β-bismuth monoiodide (space group C2/m, #12); r2SCAN+rVV10; atomic volume 40 Å^3/atom; vs experimental value: volume = 39.78 Å³/atom (diffraction)
Ti3Pd2 (space group I4/mmm, #139); DFT-r2SCAN; atomic volume 16 Å^3/atom